Computed values

[PBEsol] MoBaS3 in P63/mmc, +0.8% (11-20) biaxial strain: volume = 22.2 Å³/atom
[PBEsol] Bi2AlPbLi in Pmmm, +2.4% (001) biaxial strain: volume = 33.2 Å³/atom
[rev-vdW-DF2] phosphorus triiodide in R-3, at p = 4 GPa: volume = 29.9 Å³/atom
[PBE] niobium phosphide in P-6m2: volume = 16.0 Å³/atom
[PBE+D3(BJ)] C in Fd-3m: volume = 5.6 Å³/atom [measured: volume 5.67 Å³/atom (313 K, diffraction)]
[PBE] ScRhLi2O4 in P-3m1: volume = 12.4 Å³/atom
[r2SCAN+rVV10] GaIn3Sb4 in P-43m: volume = 33.2 Å³/atom
[r2SCAN] VTiGe2Si2 in F222: volume = 14.1 Å³/atom